Computed values

- W (wolfram) (space group No. 229): HSE06 hybrid DFT volume 16 Å³ per atom; vs lab value: volume 15.85 Å³/atom (298 K, diffraction)
- C14H20MnN2O10 (space group No. 2): DD-RSH-CAM magnetic moment 0.1 μB per atom
- vacancy-ordered double perovskite Cs2TeBr6 (space group Fm-3m): CHGNet 0.3.0 (machine-learned potential) volume 40 Å³ per atom; vs lab value: volume 35.85 Å³/atom (diffraction)
- Sc4SSeTe4 (space group No. 160): r2SCAN+rVV10 calculated band gap 0.2 eV
- MnGeO2 (space group No. 36), -2% biaxial strain in the (010) plane: rev-vdW-DF2 electron effective mass 0.48 electron masses
- HfIrSi (space group Pnma): DFT (PBEsol) (remark: without LO-TO splitting) highest zone-center phonon 408 cm⁻¹
- In2PAs (space group P-4m2): rev-vdW-DF2 (remark: without LO-TO splitting) highest zone-center phonon 286 cm⁻¹
- Cs4Ca4AsPSb2 (space group No. 39), at 4.5 GPa: DFT (PBEsol) (remark: doubtful) hole mass (harmonic mean over directions) 1.084 m_e
- PdNi3Au3In5 (space group No. 156): HSE06 hybrid DFT formation energy -0.1 eV per atom
- Cs2Ag2HfSe4 (space group No. 21): DFT (PBEsol) shear modulus (Hill average) 13.99 GPa, Young's modulus (Hill average) 35.25 GPa, Poisson's ratio (Hill average) 0.260, longitudinal speed of sound in a polycrystal 2.701 km/s, transverse speed of sound in a polycrystal 1.538 km/s
- Hf3C2Sb (space group No. 194), +1.5% biaxial strain in the (0001) plane, other dimensions held: BEEF-vdW density of states within about 0.4 eV of the Fermi level 0.362 states/eV per atom, energy relative to the unstrained cell 8.317 meV/atom, mean in-plane stress, positive in tension 5.518 GPa
- CoAu5 (space group No. 12): PET-OMat-S (machine-learned potential) formation energy 0.1 eV per atom